Computed values

| Formula | Symmetry | Case | Method | Remark | Result | expt. |
|---|---|---|---|---|---|---|
| La2TiTe | R-3m | - | PBEsol+DMFT | not the ground state | theoretical VBM–CBM gap 0.00 eV | - |
| Ti3MoSi2 | Fmm2 | - | DFT-LDA | doubtful: it includes the strain energy of another functional's geometry | enthalpy of formation -0.67 eV/atom | - |
| MgCu2HfTe4 | I-42m | - | r2SCAN meta-GGA | - | lowest optical phonon frequency at Γ (imaginary shown as negative) 45.87 cm-1 | - |
| CaZn2P2 | P-3m1 | [11-20] axis strained uniaxially by +3% | r2SCAN meta-GGA | without LO-TO splitting | highest optical phonon frequency at Γ 302 cm-1 | - |
| Rb2CaCdAs2 | P-4m2 | - | DFT (PBEsol) | - | reciprocal of the direction-averaged inverse hole effective mass 0.709 m₀; isotropic shear modulus μ (Hill approximation) 14.89 GPa; E_VRH 37.39 GPa; C11 55.23 GPa; C12 12.61 GPa | - |
| ZnGaAlSO3 | P1 | - | MS-PBEl | - | electron effective mass 0.31 m₀ | - |
| Rh2Ni3 | Immm | - | DFT (PBEsol) | doubtful: two programs disagree under PBEsol | net spin moment 0.30 μB per atom | - |
| magnesium germanium nitride (MgGeN2) | P3m1 | - | HSEsol | - | theoretical Eg^dir 1.402 eV | MgGeN2 (Pna21): band gap 4.28 eV (film, optical transmittance) |